Simulation summary

Task: estimate the MACE-MPA-0 (machine-learned potential) result for the Sc-Co-Ag compound Sc2CoAg (P4/mmm).
Answer: atomic volume 18 Å3/atom

Q: What does r2SCAN meta-GGA give for GaAlAsSb (Pmc21) (+0.5% biaxial strain in the (100) plane)?
A: The atomic volume is 26 Å3/atom.

Q: What does PBEsol+D3(BJ) give for Cs2ClBr (P4/mmm)?
A: The atomic volume is 40 Å3/atom.

Q: What does DFT (PBEsol) give for the barium strontium calcium oxide BaSr2CaO4 (Cmmm) ((001) in-plane biaxial strain of -1.6%)?
A: The atomic volume is 17 Å3/atom.

Task: estimate the DFT (PBEsol) result for GeSe2 (I-42d) (+3% biaxial strain in the (110) plane).
Answer: atomic volume 28 Å3/atom

Task: estimate the DFT (PBEsol) result for KAg2Sb (Fm-3m).
Answer: atomic volume 23 Å3/atom

Task: estimate the r2SCAN meta-GGA result for Al6As5Sb (P3m1) ((0001) in-plane biaxial strain of +1.5%).
Answer: atomic volume 24 Å3/atom

Task: estimate the DFT-LDA result for Mg4ZnSn (P4/mmm).
Answer: atomic volume 23 Å3/atom

When Cd3PCl3 (P-3m1) is measured, the volume is 25.71 Å³/atom (diffraction).
Task: estimate the DFT (PBEsol) result for Cd3PCl3 (Pm).
Answer: atomic volume 30 Å3/atom

Task: estimate the SevenNet-l3i5 (machine-learned potential) result for Ta2Si3C5 (P3m1) (-0.75% uniaxial strain parallel to [0001]).
Answer: atomic volume 12 Å3/atom

Q: What does EAM (force field) give for the W-Cu-Pd compound W2CuPd3 (Pmm2)?
A: The atomic volume is 16 Å3/atom.

Task: estimate the HSE06 hybrid DFT result for the molybdenum aluminum boride MoAlB4 (P6/mmm).
Answer: atomic volume 9 Å3/atom

Q: What does HSE06 hybrid DFT give for MgCN2 (R-3m) (-1% uniaxial strain parallel to [0001])?
A: The atomic volume is 11 Å3/atom.

When CuInO2 (R-3m) is measured, the volume is 13.60 Å³/atom (diffraction).
Task: estimate the SOGGA result for 3R-CuInO2.
Answer: atomic volume 14 Å3/atom

Task: estimate the HSE06 hybrid DFT result for Mg2BeS3 (Cc).
Answer: atomic volume 20 Å3/atom

Q: What does B1WC give for the tantalum phosphide TaP (I41md) (-0.8% uniaxial strain parallel to [110])?
A: The atomic volume is 15 Å3/atom.

Task: estimate the DFT (PBEsol) result for the Co-Cu compound CoCu5 (P4/mmm) (+2.25% uniaxial strain parallel to [001]).
Answer: atomic volume 11 Å3/atom

Q: What does DFT (PBEsol) give for LaSeO3H (P21/m)?
A: The atomic volume is 19 Å3/atom.

Task: estimate the HSE06 hybrid DFT result for Cs2HfCl2I4 (C2/m).
Answer: atomic volume 43 Å3/atom

Q: What does r2SCAN meta-GGA give for the Fe-Pb compound Fe5Pb (P-3m1)?
A: The atomic volume is 14 Å3/atom.

Task: estimate the optB86b-vdW result for ZrIn2Ga (P4/mmm).
Answer: atomic volume 21 Å3/atom

Q: What does DFT-LDA give for the lithium magnesium cadmium nitride Li2MgCdN2 (R3m)?
A: The atomic volume is 11 Å3/atom.

Task: estimate the SevenNet-l3i5 (machine-learned potential) result for the scandium gallium oxide Sc3GaO (Pm-3m).
Answer: atomic volume 16 Å3/atom

Task: estimate the DFT-LDA result for the Ca-Ag compound Ca3Ag (P-6m2).
Answer: atomic volume 33 Å3/atom